Calculated properties

crystal; space group; case; theory; remark; average electron effective mass [m_e]; experimental value
rhombohedral ordered In0.25Ga0.75BO3; #155; -; PBE; -; 0.44; -
monoclinic ordered Hf0.5Zr0.5S2; #10; -1% isotropic strain within the (100) plane; PBE; doubtful; 0.50; -
trigonal ordered ZrSnS3.5Se0.5; #156; at a pressure of 2 GPa; r²SCAN+D3(BJ); -; 0.64; -
wurtzite ZnS; #186; -; AM05; -; 0.18; electron mass = 0.28 m_e (experimental value quoted from Madelung's 1992 compilation)
triclinic ordered In0.5Al0.5Sb0.25P0.25As0.5; #1; P1 configuration, 67% heteroatomic pairs; LDA; -; 0.06; -
orthorhombic Li2BiNbO6; #38; [010] axis strained uniaxially by -1.5%; LAK; doubtful; 0.69; -
monoclinic TiSi3O8; #12; -; LDA; doubtful; 2.30; -
InAlO3; P63/mmc; -; r²SCAN+rVV10; -; 0.29; -
rhombohedral ordered ZnS0.6Se0.4; #160; at a pressure of 1 GPa; r²SCAN+D3(BJ)-ATM; -; 0.18; -
Ge3Si3N8; R3; -4.5% biaxial strain in the (0001) plane; PBE; -; 0.40; -
zinc-blende CdS; F-43m; -; GLLB-SC; -; 0.17; CdS (wurtzite, zincblende): electron mass = 0.21 m_e (300 K)
rhombohedral GaB4N5; #160; -1% isotropic strain within the (10-10) plane; PBEsol; -; 0.46; -
monoclinic AlB7N8; #8; at a pressure of 2 GPa; r²SCAN+D3(BJ); -; 1.63; -
monoclinic ordered NiCl1.5Br0.5; #12; +1% isotropic strain within the (001) plane; LDA; doubtful; 1.12; -
monoclinic NbS2Cl2; #12; [001] axis strained uniaxially by -3.6%; WC; doubtful; 0.98; -
monoclinic ordered Hf0.5Ti0.5O2; #14; [001], [010] shear strain component = +2.25%; WC; -; 0.95; -